Computed values

When CdI2-type TiCl2 (space group P-3m1) is calculated with LDA, the a-axis length is 3.179 Å and the cell length c is 6.192 Å. Experiment gives it a = 3.561, c = 5.875 Å.

We ran MS2 on demicheleite-(I) (BiSI) (space group Pnma) and found that its a-axis length is 8.634 Å, its lattice parameter b is 4.142 Å and its cell length c is 10.704 Å. Measurements on BiSI (Pnma) find a = 8.46, b = 4.14, c = 10.15 Å (diffraction, on the paper's own axes).